{"compound": "matlockite-type calcium hydride chloride", "method": "HSE06 hybrid DFT", "computed minimum direct band gap [eV]": 4.94}
{"compound": "defect chalcopyrite ZnGa2Se4", "space_group": "I-4", "method": "HSE06 hybrid DFT", "computed minimum direct band gap [eV]": 2.57, "experimental value": "band gap 2.2 eV (defect chalcopyrite, 298 K, approximate)"}
{"compound": "BaCa2Te3", "space_group": "No. 139", "method": "HSE06 hybrid DFT", "computed minimum direct band gap [eV]": 2.32}
{"compound": "CuAl3P2Se2", "space_group": "No. 115", "method": "HSE06 hybrid DFT", "computed minimum direct band gap [eV]": 1.89}
{"compound": "calcium magnesium silicide", "space_group": "No. 62", "method": "r2SCAN meta-GGA", "computed minimum direct band gap [eV]": 0.18, "experimental value": "band gap 0.26 eV (photoemission)"}
{"compound": "BaGaSnH", "space_group": "P3m1", "method": "r2SCAN+rVV10", "computed minimum direct band gap [eV]": 0.62}
{"compound": "ScGaO3", "space_group": "No. 185", "method": "HSE06 hybrid DFT", "computed minimum direct band gap [eV]": 5.11}
{"compound": "B1 calcium telluride", "method": "r2SCAN+rVV10", "computed minimum direct band gap [eV]": 3.01}
{"compound": "MoB2P4", "space_group": "P63mc", "method": "r2SCAN meta-GGA", "computed minimum direct band gap [eV]": 1.15}
{"compound": "beta-BaCu2S2", "method": "HSE06 hybrid DFT", "computed minimum direct band gap [eV]": 1.44, "experimental value": "BaCu2S2 (α, Pnma): band gap 2.3 eV"}
{"compound": "Hg2AsCl2", "space_group": "No. 12", "method": "HSE06 hybrid DFT", "computed minimum direct band gap [eV]": 2.53}
{"compound": "Ag2Au3SeS4", "space_group": "No. 12", "method": "HSE06 hybrid DFT", "computed minimum direct band gap [eV]": 0.96, "computed fundamental gap including spin–orbit effects [eV]": 0.90}
{"compound": "sodium gallate", "space_group": "No. 166", "method": "HSE06 hybrid DFT", "computed minimum direct band gap [eV]": 5.22}
{"compound": "CaHBr", "space_group": "P4/nmm", "method": "HSE06 hybrid DFT", "computed minimum direct band gap [eV]": 5.37}
{"compound": "Cu3TeI", "space_group": "P213", "method": "HSE06 hybrid DFT", "computed minimum direct band gap [eV]": 1.52}
{"compound": "Na2Sn2O3", "space_group": "No. 26", "method": "HSE06 hybrid DFT", "computed minimum direct band gap [eV]": 1.53}